Simulation summary

Calculations on tantala in Pbam with DFT (PBE) yield an energy relative to the I4/mmm structure of -53.32 meV/atom. With PBE+D3, we obtain for CaMgGe in F-43m (-1% biaxial strain in the (111) plane) a theoretical band gap of 0.84 eV. With DFT (PBE), we obtain for nitratine (sodium nitrate) in R-3c (-0.75% biaxial strain in the (0001) plane) a volume of 13.1 Å³ per atom. In experiments on unstrained NaNO3 (R-3c), the volume is 12.28 Å³/atom (diffraction). Calculations on Co3GeSnS2 in R-3m (spins ferromagnetic) with DFT (LDA) (remark: doubtful: the smearing may have much effect on the result) yield a largest spin moment on one atom of 0.000 μB. With PBE+D3(BJ), we obtain for Ga2SeS in P-6m2 a volume of 22.9 Å³ per atom. Calculations on Pb3ZrNb2O9 in P4mm with DFT (r2SCAN) yield a density of states within about 0.4 eV of the Fermi level of 0.284 states/eV per atom. With PET-OMat-S (machine-learned potential), we obtain for Pb3Ge8C in Pm a lowest optical phonon at the zone centre (negative if imaginary) of 14.10 cm⁻¹. Calculations on HfZrSi2O8 in P2 with DFT (PBE) yield an electron effective mass of 1.63 electron masses. Calculations on GaBO2S in Ima2 (+3.6% shear strain between [010] and [001]) with DFT (PBEsol) yield a mean distance to the nearest neighbour of 1.668 Å, a shortest distance from B to its first shell of neighbours of 1.365 Å and a longest distance from B to its first shell of neighbours of 1.418 Å. Calculations on BeSc2P2S in P-6m2 with revPBE yield a theoretical smallest direct gap of 1.181 eV. With PBE+D3(BJ), we obtain for AlB2N3 in P6_3/mmc (at 6 GPa) a lowest optical phonon at the zone centre (negative if imaginary) of -358.2 cm⁻¹. With rev-vdW-DF2, we obtain for Au2ClI in Amm2 a volume of 23.1 Å³ per atom. With DFT (r2SCAN), we obtain for HfMoN2 in P-3m1 a mean Fermi velocity of 3.946 10⁵ m/s. With HSEsol, we obtain for chromium sulfide bromide in Pmmn (at 6 GPa) a theoretical band gap of 1.39 eV. As measured, CrSBr (FeOCl-type layered, Pmmn) at ambient pressure has a band gap of 1.54 eV (scanning tunnelling spectroscopy). Calculations on W3VS7Se in P3m1 with DFT (LDA) yield a magnetic moment of 0.00 μB per atom. Calculations on Cr2CO in P-6m2 with PBEsol+U (remark: doubtful) yield a density of states within about 0.2 eV of the Fermi level of 0.753 states/eV per atom and a mean Fermi velocity of 3.526 10⁵ m/s.